Calculated properties

Hf2Rh2In (P4/mbm)
functional: DFT (r2SCAN)
density: 12.27 g/cm³
energy above competing phases: 27 meV/atom
cohesive energy: 5.98 eV/atom
states at Fermi level: 0.55 per eV per atom

CaNiC2N2 (P2_1/m, #11)
functional: r2SCAN+rVV10
volume: 14.8 Å³ per atom

Fe5Zr (F-43m, #216)
functional: DFT (r2SCAN)
volume: 13.6 Å³ per atom

Eu(OH)2·H2O (Pmc2_1, #26)
functional: DFT (r2SCAN)
volume: 9.2 Å³ per atom

Ti2AlNa3O6 (C2/m, #12)
functional: DFT (r2SCAN)
remark: the magnetic order is undecided
net magnetic moment: 0.17 μB per atom

BiLaS3 (Pnma, #62)
functional: HSE06+D3
calculated band gap: 1.87 eV

La2NiSnTe (P63/mmc)
functional: DFT (r2SCAN)
shear modulus: 30 GPa
Young's modulus: 77 GPa

ordered Ga0.5Al0.5P (P-4m2, #115)
functional: DFT (r2SCAN)
electronic permittivity by r2SCAN: 8.33

CaLiCsTe2 (I-4m2, #119)
functional: HSEsol
calculated least direct gap: 3.49 eV
density: 3.86 g/cm³

TiCo2Ge (Fm-3m, #225)
functional: DFT (r2SCAN)
largest atomic moment: 1.20 μB
magnetisation: 0.48 T
size of the spin polarisation at Fermi level: 100 %
lead of parallel spins over the best other order: 140.1 meV per magnetic atom
experiment: saturation moment per atom = 0.485 μB (L2_1 Heusler, 5 K, SQUID magnetometry)

MoScO3 (R3c, #161)
functional: a study of an altermagnet's splitting in HSE06 (with r2SCAN+U's k-mesh correction)
mean altermagnetic splitting in HSE06: 0.028 eV

CsRbSe (F-43m)
functional: r2SCAN+rVV10
formation energy: -1.27 eV per atom